Calculated properties

Task: estimate the DFT-r2SCAN result for Fe4Pd2Pt3 (Fmm2, #42) (remark: doubtful: the cells may differ in a second way, such as a distortion that only some of them made, so their differences needn't come from the stated change).
Answer: magnetic moment per atom 1.62 Bohr magnetons per atom

Q: What does DFT-r2SCAN give for gadolinium incorporated on the barium sublattice in cubic BaO3Sn (Pm-3m, #221) (x_Gd = 12.5%) (remark: doubtful)?
A: The cell spin magnetic moment is 7.037 μ_B and the maximum site-projected spin moment is 6.967 μ_B.

Q: What does r2SCAN+rVV10 give for neutral interstitial sulfur in Pb4S5Sn (C2/m, #12) (calculated in a cell of 30 atoms)?
A: The maximum atomic displacement in the host lattice is 1.076 angstrom.

Q: What does r2SCAN+D3(BJ) give for a (10-10)-oriented surface of As2PdY2 (P63mc, #186) (7.4 Å thick layer)?
A: The work function is 3.60 eV.

Task: estimate the DFT-PBEsol result for gallium incorporated on the tin sublattice (next to 4 Si) in ordered Sn0.375Ge0.375Si0.25 (Pmm2, #25) (substituted fraction x = 1/12).
Answer: ΔE_sub -0.21 eV

Task: estimate the AM05 result for a neutral molybdenum vacancy defect in Al2CuMo (P4/mmm, #123) (32-atom cell, μi = μi(pure element)) (remark: doubtful: it includes the strain energy of another functional's geometry).
Answer: E_f 0.45 eV

Q: What does DD-r2SCANH give for rhenium incorporated on the tungsten sublattice in huanzalaite (MgO4W) (substituted fraction x = 1/4) (remark: doubtful)?
A: The calculated width of the largest electronic gap close to EF is 2.831 eV.
Experiment gives undoped MgO4W (wolframite, monoclinic, P2/c) a band gap of 4.06 eV.

Q: What does DFT-HSE06 give for a (110)-oriented surface of Si4TaW (P4/mmm, #123) (4.6 Å thick layer)?
A: The work function is 4.46 eV.